Calculated properties

orthorhombic CaSc2S4 (Cmcm, orthorhombic) by r2SCAN+rVV10 -> enthalpy of formation -2.3 eV/atom
tetragonal KCu2Te2 (I4/mmm, tetragonal) by r2SCAN meta-GGA -> enthalpy of formation -0.5 eV/atom
monoclinic LaCuSe2 (P21/c, monoclinic) by r2SCAN+rVV10 -> enthalpy of formation -1.5 eV/atom
B1 ScN by r2SCAN+rVV10 -> enthalpy of formation -2.3 eV/atom [measured: formation enthalpy -67.5 kcal/mol]
tetragonal ThBiAs (P4/nmm, tetragonal) by r2SCAN+rVV10 -> enthalpy of formation -1.1 eV/atom
tetragonal Zr2Rh (I4/mcm, tetragonal) by r2SCAN+rVV10 -> enthalpy of formation -0.6 eV/atom
monoclinic NdNbO4 by r2SCAN meta-GGA -> enthalpy of formation -3.4 eV/atom
monoclinic CaSbO2I (P21/m, monoclinic) by r2SCAN+rVV10 -> enthalpy of formation -2.0 eV/atom
RuRhSb2 (P21) by r2SCAN+rVV10 -> enthalpy of formation -0.1 eV/atom
trigonal Ag2PtCl6 (P-31m, trigonal) by r2SCAN+D4 -> enthalpy of formation -0.7 eV/atom [measured: Ag2PtCl6 (Fm-3m): formation enthalpy -527 kJ/mol (single crystal, 298 K)]
C15 LuFe2 by r2SCAN meta-GGA -> enthalpy of formation -0.1 eV/atom
hexagonal CsZnP (P-6m2, hexagonal) by r2SCAN+rVV10 -> enthalpy of formation -0.6 eV/atom
hexagonal PbTaSe2 (P-6m2, hexagonal) by r2SCAN+rVV10 -> enthalpy of formation -0.8 eV/atom
YZn2 (Imma) by DFT (PBEsol) -> enthalpy of formation -0.4 eV/atom [measured: formation enthalpy -0.4968 eV/atom (powder, 298 K, zinc vapour pressure by dew point)]
monoclinic Ca2P2O7 (C2/m, monoclinic) by r2SCAN meta-GGA -> enthalpy of formation -3.0 eV/atom [measured: Ca2P2O7 (SOL-A): formation enthalpy -797.5 kcal/mol, or -3.144 eV/atom (298 K)]
alpha-Ge3N4 by r2SCAN meta-GGA -> enthalpy of formation -0.2 eV/atom [measured: Ge3N4 (phase not stated): formation enthalpy -15.1 kcal/mol, or -0.0935 eV/atom (298 K)]
cubic ScPtZnAl (F-43m, cubic) by r2SCAN meta-GGA -> enthalpy of formation -0.9 eV/atom
rhombohedral Hg, spin polarization neglected by r2SCAN+D4 -> enthalpy of formation 0.0 eV/atom
tetragonal Na2Hg3PbBi4 (P4/mmm, tetragonal) by r2SCAN meta-GGA -> enthalpy of formation -0.1 eV/atom
ZnC8N6 (Pmna) by r2SCAN+rVV10 -> enthalpy of formation 0.4 eV/atom
tetragonal KTlF2 (P4/mmm, tetragonal) by optB86b-vdW -> enthalpy of formation -2.3 eV/atom
orthorhombic BaSbO2Br (Cmcm, orthorhombic) by r2SCAN meta-GGA -> enthalpy of formation -2.2 eV/atom
MgGeO3 (R3c) by r2SCAN meta-GGA -> enthalpy of formation -2.3 eV/atom [measured: MgGeO3 (phase not stated): formation enthalpy -1208.3 kJ/mol (298 K)]
tetragonal Tl2MgSiSe4 (I-42m, tetragonal) by r2SCAN+rVV10 -> enthalpy of formation -0.8 eV/atom